Computed values

Compound; Symmetry; Case; Theory; Remark; Highest zone-center phonon frequency [cm-1]; measured
Sc4RhIn; P4/mmm; -; DFT-HSE06; without LO-TO splitting; 284; -
HfCdGa2; #123; -; DFT-r2SCAN; without LO-TO splitting; 195; -
PtMn; #221; -; BEEF-vdW; "not the ground state; without LO-TO splitting"; 183; -
Rb4I3BrF4; #38; -; DFT-PBEsol; without LO-TO splitting; 276; -
K3TeO3F3; #146; -; SevenNet-l3i5 (machine-learned potential); without LO-TO splitting; 742; -
Ba2GeSe4; #11; -; DFT-r2SCAN; without LO-TO splitting; 289; -
K2FeGeTe4; #121; +1% strain along the [001] axis, no transverse cell relaxation; DFT-PBEsol; without LO-TO splitting; 241; -
ScTlTe3; Cmc21; on the lattice of ScInTe3; rVV10; without LO-TO splitting; 216; -
Ge2Sn5C; #25; -; GFN1-xTB (tight binding); "doubtful: it relaxed to a cell whose proportions differ from the given one's by over 8%; without LO-TO splitting"; 480; -
Ca2Au; #64; -; rev-vdW-DF2; without LO-TO splitting; 179; -
Ti6Ga2C; #123; -1% uniaxial strain parallel to [001]; DFT-PBEsol; without LO-TO splitting; 716; -
Sn3SeS5; #146; -2.25% strain along the [11-20] axis, no transverse cell relaxation; r2SCAN+D3(BJ); without LO-TO splitting; 344; -
CaLaRhPt; #38; -; DFT-r2SCAN; without LO-TO splitting; 186; -
LaAu2B2C; I4/mmm; -; vdW-DF3-opt1; without LO-TO splitting; 1401; -
TiSnPtTe6; P3m1; -; r2SCAN+D3(BJ); without LO-TO splitting; 248; -
TlPbGaH6; #156; -; DFT-r2SCAN; without LO-TO splitting; 1552; -
EuAgTeF; P4/nmm; -; DFT-r2SCAN; without LO-TO splitting; 257; -
PbP2O6; #12; -; DFT-HSE06; without LO-TO splitting; 1271; -
Pb3SnSTe3; #160; +2% uniaxial strain parallel to [0001]; PET-OMAD-S (machine-learned potential); without LO-TO splitting; 183; -
Fr2BaSrF6; Fm-3m; +1% biaxial strain in the (111) plane; DFT-PBEsol; without LO-TO splitting; 422; -
MnPb; #198; -; PET-OMat-S (machine-learned potential); without LO-TO splitting; 150; -
SrCdSi; #194; -; DFT-HSE06; without LO-TO splitting; 276; -
rutile molybdenum dioxide; #136; shear strain of +1.2% between the [110] and [001] directions; DFT-r2SCAN; without LO-TO splitting; 604; MoO2 (monoclinic, P21/c): highest zone-centre phonon 740 cm⁻¹ (film, Raman spectroscopy)
GaGeO3; P-31m; -; DFT (LDA); without LO-TO splitting; 776; -
Ge7C; #8; -; GFN1-xTB (tight binding); without LO-TO splitting; 464; -
rutile TiO2; P42/mnm; -; DFT-PBEsol; without LO-TO splitting; 795; highest zone-centre phonon 828 cm⁻¹ (300 K, polarised Raman)
Sc2Zr2CoNiZn2; #107; at a pressure of 2 GPa; PET-OMat-S (machine-learned potential); without LO-TO splitting; 251; -
Au3TaTe4; #215; -; DFT-r2SCAN; without LO-TO splitting; 191; -
Ti2Mo2S5Te3; P3m1; +0.75% uniaxial strain along [1-100]; r2SCAN+D3(BJ); without LO-TO splitting; 433; -
NbSi3C4; #160; -; DFT-PBEsol; without LO-TO splitting; 820; -
IrPdCuAl; #216; -1% uniaxial strain parallel to [110]; DFT-PBEsol; without LO-TO splitting; 307; -
CaMgAu2; #123; -; HISS; without LO-TO splitting; 232; -